Computed values

[hybrid DFT (HSE06)] Ti2SiAs3 (P-4m2), Hf substituting for Ti, 1 in 8 (remark: doubtful: it includes the strain energy of another functional's geometry): ΔE_sub = -0.17 eV
[r2SCAN+SOC] hexagonal TiNbAlN (P-6m2), (11-20) facet, film thickness 6.0 Å: surface energy σ = 2.30 J/m²
[r2SCAN+D3(BJ)] orthorhombic lanthanum niobate (LaNbO4) (Cmc2_1), (110) facet, film thickness 7.6 Å: computed electronic band gap = 4.10 eV [expt.: bulk LaNbO4 (monoclinic fergusonite, C2/c): band gap = 4.35 eV (powder, UV-vis diffuse reflectance)]
[HSE12] cubic Y3Fe4Ga4 (I-43m): magnetic moment per atom = 0.98 μB/atom
[hybrid DFT (HSE06)] tetragonal NbV5Fe2 (I4/mmm) (remark: doubtful: it includes the strain energy of another functional's geometry): formation energy = 0.21 eV/atom
[SOGGA] hexagonal V4SnC2Se (P-6m2), (11-20) facet, film thickness 7.7 Å: density of states N(E) averaged over approximately E_F ± 0.2 eV = 0.830 states/eV per atom
[hybrid DFT (HSE06)] wurtzite indium phosphide, Li at the In position, 1 out of 18 (remark: doubtful: it includes the strain energy of another functional's geometry): ΔE_sub = 2.30 eV
[r2SCAN+rVV10] orthorhombic calcium metaplumbate (CaPbO3) (Pnma), (100) facet, film thickness 11.8 Å: computed minimum direct band gap = 0.968 eV
[DFT (r2SCAN)] orthorhombic ZrNi5B2 (Immm), (100) facet, film thickness 8.4 Å: average nearest-neighbor distance = 2.074 Å, extent of the slab's atomic coordinates along the surface normal = 6.846 Å, shortest interatomic distance d_min = 1.975 Å
[MGGAC] Ta4W4Mo3 (C2/m): computed electronic band gap = 0.00 eV
[DFT (r2SCAN)] tetragonal Si3Ge2Sn (I-4m2), (100) facet, d_slab = 8.0 Å, hydrogen termination: valence band maximum below the vacuum level = 4.47 eV
[HSE03] monoclinic KVS2O8 (C2/m): computed occupied-unoccupied gap = 2.514 eV, largest local spin magnetic moment μ_spin = 1.675 μ_B
[r2SCAN+SOC] Ti2MoPd (Fm-3m), (110) surface, 4.4 Å film: work function Φ = 4.28 eV
[DFT-PBEsol] Sr2Cr3As2O2 (C2), Si substituting for As, 1 in 8: density of states N(E) averaged over approximately E_F ± 0.4 eV = 0.496 states/eV per atom, spin polarisation in the vicinity of the Fermi level = 34.30 %, cell spin magnetic moment = 12.83 μ_B, largest local spin magnetic moment μ_spin = 2.691 μ_B
[rev-vdW-DF2] SnSi7C2 (Cm), neutral Si vacancy (site 2 of 7), 30-atom cell, from the pure elements (remark: doubtful: it includes the strain energy of another functional's geometry): formation energy E_f = 2.11 eV
[HISS] cubic Fe4RhPt (F-43m): largest local spin magnetic moment μ_spin = 3.187 μ_B
[DFT (r2SCAN)] tetragonal Pd9Al2Bi (P4/mmm), neutral vacancy on the Al sublattice, 48-atom host supercell, chemical potentials taken from the elemental phases: formation energy E_f = 3.53 eV
[DFT-PBEsol] tetragonal BeCdGe2P4 (I-4), Cu at the Cd position, 1 out of 5: ΔE_sub = 0.21 eV
[DFT (r2SCAN)] monoclinic ScBiSe3 (P2_1/m): shortest interatomic distance d_min = 2.686 Å
[DFT (LDA)] monoclinic Sr2ZnO3 (C2/c), (001) facet, film thickness 11.8 Å: EA = 2.73 eV
[r2SCAN+rVV10] monoclinic PbCd5S3Te3 (Cm), neutral Pb antisite on the Cd site (site 4 of 5), 36-atom host supercell, chemical potentials taken from the elemental phases: formation energy E_f = 0.62 eV
[rVV10] triclinic GaSH (P1), As at the S position (site 1 of 2), 1 out of 8 (remark: doubtful: the moment doesn't fit the electron count, so bands are partly filled on this k-mesh): cell spin magnetic moment = 0.889 μ_B, largest local spin magnetic moment μ_spin = 0.164 μ_B
[hybrid DFT (HSE06)] tetragonal gallium antimonide (GaSb) (P4_2/mnm), neutral vacancy on the Sb sublattice, gallium-rich, 32 atoms/cell (remark: doubtful: it includes the strain energy of another functional's geometry): formation energy E_f = 2.77 eV
[HISS] GdYCuO4 (Cmcm): magnetic moment per atom = 1.01 μB/atom
[AM05] tetragonal barium titanate, Sr at the Ba position, 1 out of 8 (remark: doubtful: it includes the strain energy of another functional's geometry): ΔE_sub = -0.08 eV
[hybrid DFT (HSE06)] tetragonal ZrMoN (P4/nmm) (remark: doubtful: it includes the strain energy of another functional's geometry): formation energy = -1.22 eV/atom
[DFT (r2SCAN)] Zr5Te6 (P-3m1), Ti substituting for Zr (site 4 of 4), 1 in 15: ΔE_sub = 0.60 eV
[DFT (r2SCAN)] rhombohedral BaSb2AlGaO7 (R3): volume = 17.7 Å³/atom
[DFT (r2SCAN)] trigonal ZrNb3CN3 (P3m1), O at the N position (site 1 of 3), 1 out of 12: density of states N(E) averaged over approximately E_F ± 0.4 eV = 0.357 states/eV per atom
[TM] rhombohedral CdInSbS (R3m), (11-20) facet, film thickness 8.8 Å: valence band maximum below the vacuum level = 5.15 eV
[optPBE-vdW] monoclinic TaW5 (C2/m): density of states N(E) averaged over approximately E_F ± 0.2 eV = 0.389 states/eV per atom
[DFT-PBEsol] tetragonal SrZrPd2 (P4/mmm): elastic modulus C13 = 49.02 GPa, elastic modulus C33 = 132.9 GPa, elastic modulus C44 = 24.34 GPa, Poisson's ratio ν_H in the Hill approximation = 0.329, speed of sound (longitudinal, polycrystalline) = 4.012 km/s, polycrystalline transverse sound velocity = 2.024 km/s